Formula; Space group; experiment; Method; Remark; E_f [eV/atom]
cubic Cu3SbS4; #215; Cu3SbS4 (I-42m): formation enthalpy -248 kJ/mol (powder, 298 K, EMF); SCAN; doubtful: it includes the strain energy of another functional's geometry; -0.3
Sc2InN3; Pmmm; -; DFT-HSE06; -; -1.3
tetragonal AuGaS2; #122; -; DFT-r2SCAN; -; -0.5
tetragonal MgAu2Se4; #88; -; r2SCAN+rVV10; doubtful: it includes the strain energy of another functional's geometry; -0.4
WPdNi4; F-43m; -; r2SCAN+rVV10; -; 0.0
La2Zr2O7 pyrochlore; -; formation enthalpy -4102 kJ/mol (powder, 298 K, high-temperature oxide melt drop solution calorimetry); DFT-HSE06; -; -3.7
tetragonal Rb2ZnGeS4; #121; -; DFT (LDA); -; -1.0
rhombohedral ScKSe2; #160; -; optB88-vdW; -; -1.6
hexagonal CdN2; #191; -; RPA@r2SCAN; doubtful: it includes the strain energy of another functional's geometry; 0.2
stannite Cu2HgGeS4; #121; -; vdW-DF-C09; -; -0.4
rhombohedral Ta2GaC; #160; -; r2SCAN+SOC; -; -0.6
tetragonal PbO2; #87; PbO2 (P42/mnm): formation enthalpy -66.3 kcal/mol (298 K); DFT (LDA); doubtful: it includes the strain energy of another functional's geometry; -1.1